Calculated properties

GGA-PBE gives Hf2WN3 (Immm) (at 12 GPa) a volume of 10.8 Å^3/atom.

rigid-ion Morse (force field) gives Zn2SnGeO6 (R3) (-0.8% biaxial strain in the (10-10) plane) a volume of 10.1 Å^3/atom.

PET-MAD-S 1.6 (machine-learned potential) gives Ag3Cu4Al3 intermetallic (P3m1, no. 156) a volume of 14.5 Å^3/atom.

Measurements on MoS2 (R3m) find a volume of 17.73 Å³/atom (diffraction). optB88-vdW predicts that rhombohedral molybdenum disulfide has a volume of 18.4 Å^3/atom.

MEAM (force field) predicts that PdNi2 intermetallic (Immm, no. 71) (+1.5% uniaxial strain along [001]) has a volume of 12.5 Å^3/atom.

DFT-LDA predicts that hafnium aluminum titanium carbide (Hf2AlTiC4) (Pmmm, no. 47) (+0.5% uniaxial strain along [100]) has a volume of 11.0 Å^3/atom.

Measurements on LiZnNbO4 (P4122) find a volume of 11.07 Å³/atom (293 K, diffraction). PET-OMAD-S (machine-learned potential) gives tetragonal spinel lithium zinc niobate a volume of 11.0 Å^3/atom.

PET-MAD-S 1.6 (machine-learned potential) gives yttrium indium nitride (YInN2) (P4/mmm, no. 123) a volume of 13.7 Å^3/atom.

In experiments on Al2SiO5 (P-1), the volume is 9.13 Å³/atom (diffraction). MACE-MPA-0 (machine-learned potential) predicts that Al2SiO5 (C2/c, no. 15) has a volume of 8.7 Å^3/atom.

PBE+D3(BJ) predicts that hafnium titanium tin sulfide (Hf2TiSnS8) (Cm, no. 8) (+3% biaxial strain in the (100) plane) has a volume of 22.0 Å^3/atom.

In the lab, unstrained GaS (P63/mmc) shows a volume of 21.57 Å³/atom (diffraction). DFT-LDA gives β-GaS (P63/mmc) (-2.25% biaxial strain in the (0001) plane) a volume of 20.0 Å^3/atom.

In the lab, unstrained LaAlO3 (R-3c) shows a volume of 10.85 Å³/atom (diffraction). GGA-PBE gives rhombohedral perovskite lanthanum aluminate (+1.6% biaxial strain in the (0001) plane) a volume of 11.4 Å^3/atom.

Experiment gives FePS3 (C2/m) a volume of 19.57 Å³/atom (diffraction). rVV10 gives iron phosphorus trisulfide (C2/m, no. 12) a volume of 19.6 Å^3/atom.

Experiment gives Na3BiO4 (P2/c) a volume of 13.08 Å³/atom (diffraction). GGA-PBE predicts that sodium bismuth oxide (Na3BiO4) (Cmmm, no. 65) has a volume of 13.8 Å^3/atom.

SevenNet-0+D3(BJ) (machine-learned potential) gives yttrium scandium indium nitride (Y6ScInN8) (R-3m, no. 166) a volume of 13.9 Å^3/atom.

PET-OMat-S (machine-learned potential) gives Mg2SbBr (P-6m2, no. 187) a volume of 30.7 Å^3/atom.

Experimentally, SnO2 (P42/mnm) at ambient pressure has a volume of 11.91 Å³/atom (diffraction). optB88-vdW gives cubic tin dioxide (Pa-3, no. 205) (at 8 GPa) a volume of 11.4 Å^3/atom.

GGA-PBEsol predicts that Ta2O4S (C2/m, no. 12) has a volume of 20.8 Å^3/atom.

r²SCAN gives scandium gallium aluminum nitride (Sc3GaAlN5) (I4mm, no. 107) (+1.5% biaxial strain in the (001) plane) a volume of 10.8 Å^3/atom.

GGA-PBE predicts that TiTaNb3Ru5 (Pm) has a volume of 15.7 Å^3/atom.

GGA-PBEsol gives manganese molybdenum hydride (MnMoH) (P3m1, no. 156) a volume of 9.3 Å^3/atom.

DFT-LDA gives scandium gallium nitride (ScGaN2) (R-3m, no. 166) (+0.5% biaxial strain in the (0001) plane) a volume of 10.2 Å^3/atom.

MACE-MPA-0 (machine-learned potential) predicts that Cd4SSeTe2 (Pm, no. 6) (at 2 GPa) has a volume of 30.7 Å^3/atom.

r2SCAN+rVV10 predicts that In2SeS (P-6m2) has a volume of 28.0 Å^3/atom.